Mn9CdZn2O16 (space group C2)
functional: PBE+U
net magnetic moment μ: 0.18 μB/atom

trigonal Mo₂Se₃Te (space group P3m1), -2% biaxial strain in the (0001) plane
functional: GW (G0W0 from PBE)
remark: doubtful
computed band gap E_g: 0.87 eV
measured: Mo2Se3Te (alloy, P63/mmc): optical gap = 1.42 eV (1 layer, photoluminescence peak)